Compound	Space group	Case	Method	Remark	Result	experiment
ordered Sc₀.₂Al₀.₈N	Cm	C(N) defect (site 4 of 5), 1 out of 15	HSE06 hybrid DFT	doubtful	theoretical maximum bandgap in the neighbourhood of the Fermi energy 2.157 eV	Sc0.2Al0.8N (wurtzite, P63mc): band gap = 5.4 eV (film, optical absorption)
Nb₄Ta₃	I4/mmm	(110) surface plane, 4.6 Å thick layer	r²SCAN+SOC	doubtful	density of states within about 0.2 eV of the Fermi energy 1.331 states/eV per atom	-
Sc₄Y₃N₇	R-3m	Zr(Y) defect (site 1 of 2), 1 out of 9	HSE06 hybrid DFT	doubtful: it includes the strain energy of another functional's geometry	substitutional energy -0.75 eV	-
ZnPt₇Si₂	I4/mmm	Siᵢ⁰ defect, cell size N_atoms = 30	optB88-vdW	-	density of states within about 0.4 eV of the Fermi energy 0.379 states/eV per atom	-
stannite HgCu₂SiTe₄	I-42m	Sn(Hg) defect, 1 out of 4	BEEF-vdW	doubtful	M_tot per cell 0.212 Bohr magnetons; largest single-site spin moment (m_max) 0.028 Bohr magnetons	-
Zr₂ScN₃	-	thin film exposing the (10-10) face, ≈11-Å-thick layer, film plane {211} in the underlying cubic frame	HSE06 hybrid DFT	-	work function φ 4.08 eV	-
InGa3P2As2	Pmm2	neutral H interstitial, 32-atom cell, from the pure elements	r2SCAN meta-GGA	-	ΔE_f 1.88 eV	-
Cu2Sb2Se5	C2/m	-	rVV10	-	B_0 33 GPa	-